optB86b-vdW gives In5SnSb3Te (P1) a formation energy of -0.1 eV atom⁻¹. r²SCAN+rVV10 gives the (0001) surface of As$_3$Se$_2$ (R-3m) a vacuum work function of 5.4 eV. DFT (r2SCAN) predicts that the (0001) surface of RaSc(BO3)F2 (P-62c) has a valence band maximum below the vacuum level of 4.9 eV. Boltzmann equation in the hybrid HSE06 gives ZnBeO2 (Pna21) (temperature: 300) a Tr(κ$_{ph}$)/3 at 300 K at the HSE06 level of 22.63 W/m·K, a κ$_L$ along the lowest-κ direction at 300 K (HSE06, BTE) of 20.34 W/m·K, a highest-to-lowest directional ratio of lattice thermal conductivity κ$_l$ at 300 K obtained by solving the BTE with HSE06 of 1.17, a phonon ⟨Γ/ω⟩ at 300 K (HSE06, BTE) of 0.91 % and a HSE06 BTE fraction of phonon thermal conductivity arising from intermode tunneling at 300 K of 1.72 %. DFT (r2SCAN) predicts that Co$_2$MnNa$_2$ (Immm) has a V/N of 20 Å³ per atom. DFT (r2SCAN) gives CaSn3 (Pm-3m) a K$_0$ of 50 GPa. DFT (r2SCAN) gives the (001) surface of V$_5$C$_2$ (P-1) a surface formation energy of 3.0 J m⁻². hybrid DFT (HSE06) gives Sb$_4$Se$_3$ (Pnma) a computed band gap of 1.8 eV. r²SCAN+U predicts that Ni$_5$O$_6$ (C2/m) has a shear modulus G of 90 GPa and a Young's modulus of 228 GPa. DFT (PBEsol) gives TaV3 (Fm-3m) a V/N of 14 Å³ per atom. r²SCAN+U gives CrBaTeO$_6$ (C2) a shear modulus G of 38 GPa and a Young's modulus of 101 GPa. DFT (r2SCAN) predicts that L-Ta$_3$LiO$_8$ has a V/N of 11 Å³ per atom. Experiment gives Ta3LiO8 (C2/c) a volume of 11.41 Å³/atom (diffraction). DFT (r2SCAN) predicts that BiGa$_2$Ba$_5$ (I4/mcm) has a K$_0$ of 22 GPa. DFT (r2SCAN) gives MnNaSb (P4/nmm) a net spin moment of 0.0 μB/atom. DFT (r2SCAN) gives the (21-30) surface of IrRb$_2$N$_2$ (P-3m1) a vacuum work function of 1.9 eV. G₀W₀@r²SCAN gives Ba$_5$SbI$_4$ (I4/m) a τ$_e$ at 2 eV (G₀W₀) of 2.6 fs, an inelastic mean free path of electrons at 2 eV from one-shot GW of 0.96 nm, an inelastic mean free path of electrons at 5 eV from one-shot GW of 0.3 nm, a G0W0 quasiparticle lifetime of holes 2 eV below the Fermi level of 9.5 fs and a hot-hole inelastic mean free path λ$_h$ at 2 eV from one-shot GW of 1.3 nm. G₀W₀@r²SCAN gives coesite (SiO$_2$) a G₀W₀ onset energy for fast impact ionization by hot electrons of 16.7 eV, an onset of fast hole impact ionization (II) in one-shot GW of 18.5 eV, a G0W0 quasiparticle lifetime of electrons 15 eV above the conduction band minimum of 23.04 fs and a computed G0W0 quasiparticle gap used in the ionisation rate calculation of 9.54 eV. In experiments on SiO2 (amorphous), the band gap is 8.9 eV (approximate). DFT (r2SCAN) predicts that the (100) surface of Hg$_6$Dy (P4/mmm) has a surface formation energy of 0.5 J m⁻². DFT (r2SCAN) gives Pb$_3$Lu$_5$ (P6$_3$/mcm) a computed band gap of 0.0 eV. DFT (r2SCAN) gives Al$_8$Cu$_4$Th (I4/mmm) a current spin polarisation (positive for majority spin) of 0.00 %, a smallest principal plasma frequency of 4.22 eV, a largest principal plasma frequency of 4.40 eV, a ρλ of 15.9 10⁻¹⁶ Ω m², a resistivity times electron mean free path along the axis where the product is smallest of 14.3 10⁻¹⁶ Ω m² and a highest ρλ among the transport axes of 16.9 10⁻¹⁶ Ω m². DFT (r2SCAN) predicts that Fe$_3$Hf$_2$Si (P6$_3$/mmc) has a D$_{calc}$ of 10.84 g cm⁻³, an energy above the convex hull of competing phases of -15 meV per atom, a cohesive energy E$_c$ of 5.75 eV atom⁻¹ and a D(E$_F$) of 0.34 per eV per atom. hybrid DFT (HSE06) predicts that Ca$_5$SrO$_6$ (C2/m) has a net spin moment of 0.0 μB/atom. hybrid DFT (HSE06) gives double perovskite NbInSr$_2$O$_6$ (P2$_1$/c) a computed band gap of 5.3 eV. DFT (r2SCAN) gives the (10-11) surface of AlNbTiC (P6$_3$mc) a surface formation energy of 2.4 J m⁻². DFT (r2SCAN) gives Ba3Nb2S7 (I4/mmm) a V/N of 25 Å³ per atom. r²SCAN+rVV10 predicts that KZnCO$_3$F (P-6c2) has a K$_0$ of 66 GPa. Boltzmann equation in r²SCAN, with S's mass set to 75 gives RhSnS (P21/c) (temperature: 300, mass of: S, mass: 75.0) a directionally averaged κ$_L$ at 300 K from the r2SCAN phonon BTE with one element's mass altered of 11.77 W/m·K, a maximum directional κ$_L$ at 300 K from the r2SCAN phonon Boltzmann transport equation with one element's mass modified of 11.93 W/m·K, a minimum over directions of the lattice thermal conductivity κ$_l$ at 300 K from r2SCAN Boltzmann transport with mass substitution on one element of 11.50 W/m·K, a κ$_L$,max/κ$_L$,min at 300 K (r²SCAN, BTE, mass of one element modified) of 1.04, a r2SCAN BTE isotope-pure κ$_{ph}$ at T = 300 K, averaged over directions, with one element assigned a different mass of 12.11 W/m·K and an average frequency-normalised phonon broadening at 300 K from Boltzmann transport in r2SCAN with a modified mass for one element of 0.48 %. hybrid DFT (HSE06) predicts that LaGeSe3 (P21/c) has a computed band gap of 2.3 eV. DFT (r2SCAN) predicts that the (111) surface of Sn$_2$Hg$_2$Ba (P4/nmm) has a surface formation energy of 0.5 J m⁻². r²SCAN+DMFT at 600 K with no U on the anions gives MgMnSe2 (P-4m2) a photon energy at which an insulator's DMFT absorption coefficient reaches 5 μm⁻¹ of 3.4 eV, a DMFT-calculated solar absorptivity at a film thickness of 200 nm of 9.8 %, a DMFT absorption coefficient at 633 nm of 0.0 per μm, a DMFT reflectance at 633 nm of 15 % and a paramagnetic band gap in the DMFT optical calculation of 2.3 eV. DFT (r2SCAN) gives α-NaFeO2-type HfSrN$_2$ a net spin moment of 0.0 μB/atom. hybrid DFT (HSE06) predicts that Sn$_3$Co$_2$Te$_3$ (R-3) has a computed band gap of 1.1 eV.